Crystal  Symmetry  System  Method  Atomic volume [Å3/atom]  experiment
AlPtTa  No. 216  -  r2SCAN  18  -
β-VO₅P  -  -  r2SCAN  12  volume 11.87 Å³/atom (diffraction)
Cu₄KSb₂  No. 166  -  r2SCAN  21  -
SnNb₂B  No. 194  -  r2SCAN  16  -
Zn₂SiSb₂I₂  No. 115  -  r2SCAN+D4  32  -
Sc₄O₅S  No. 164  -  r2SCAN  12  -
Ti₂ZrGe  No. 123  -  r2SCAN  18  -
Al₉Ac₂Ba₄H  No. 5  no spin  r2SCAN  27  -
As₄TeSe₅  No. 4  -  r2SCAN+rVV10  27  -
Li₃SO₄F  No. 129  -  r2SCAN  10  -
Li2Nb8Rh7Pt2  I4/mmm  -  r2SCAN+rVV10  15  -
AcKSiSe₄  No. 4  -  r2SCAN+rVV10  30  -
SnB₂O₃F₂  No. 157  -  r2SCAN+rVV10  10  -
WLaN₃  No. 46  -  r2SCAN  13  -
ZrHfBr₄Cl₄  No. 13  -  r2SCAN+rVV10  30  -
AlNi₇Sb₂  No. 12  -  r2SCAN  13  -